First-principles data

We ran PBEsol on ordered In0.5Ga0.5P0.5Sb0.5 (R3m, no. 160) and found that its lattice constant a is 4.239 Å, its lattice constant c is 20.74 Å, its density is 5.206 g/cm³, its mean distance to the nearest neighbour is 2.476 Å, its shortest distance from Ga to its first shell of neighbours is 2.354 Å and its longest distance from Ga to its first shell of neighbours is 2.617 Å. When EuGd2F8 (europium gadolinium fluoride) (C2/m, no. 12) is calculated with PBE+U, the lattice constant a is 7.087 Å, the lattice constant b is 10.53 Å, the lattice constant c is 4.325 Å and the β of the conventional cell is 101.8 °. When WPO5 (Pnma) (-1% uniaxial strain along [010]) is calculated with PBEsol, the lattice constant a is 11.25 Å, the lattice constant b is 5.270 Å, the lattice constant c is 6.676 Å, the density is 4.947 g/cm³, the mean distance to the nearest neighbour is 1.623 Å and the shortest distance from O to its first shell of neighbours is 1.523 Å. In the lab, WPO5 (Pnma) shows a = 11.188, b = 5.228, c = 6.558 Å (single crystal, single-crystal X-ray diffraction at room temperature, on the paper's own axes). When BiSbSTe2 (Pm, no. 6) is calculated with PBEsol, the lattice constant a is 7.257 Å, the lattice constant b is 4.196 Å, the lattice constant c is 10.38 Å, the density is 6.715 g/cm³, the mean distance to the nearest neighbour is 2.826 Å and the β of the conventional cell is 104.7 °.